Computed values

crystal  space group  case  measured  functional  remark  result
TiMnRhGe  F-43m  on the lattice of TiMnRhSn  -  DFT (PBEsol)  doubtful; without LO-TO splitting  maximum zone-center phonon frequency (no LO-TO splitting) 206 cm-1
cubic perovskite cesium magnesium chloride  Pm3̄m  -  CsMgCl3 (P63/mmc): band gap = 8.5 eV  HSE06 hybrid DFT  -  calculated energy band gap 5.5 eV